With MACE-MPA-0 (machine-learned potential), we obtain for Fe2Ba2AgN3 in Cc a cell volume per atom of 17.8 A^3/atom. With PBEsol, we obtain for In2CuAg2 in C2/m (-1.5% equibiaxial strain in (010)) a cell volume per atom of 17.8 A^3/atom. Calculations on C4H5NO3 in P212121 (at 2 GPa) with r²SCANh yield a computed smallest direct gap of 5.456 eV. With LDA, we obtain for MnCoGe in P63/mmc a D(E) averaged from about 0.2 eV below to about 0.2 eV above E_F of 0.833 states/eV per atom, a degree of spin polarisation around E_F of -16.24 % and a maximum atom-resolved spin moment of 2.239 μ_B. In the lab, it shows an ordered moment of 2.4 μB (hexagonal Ni2In-type, for Mn, NMR).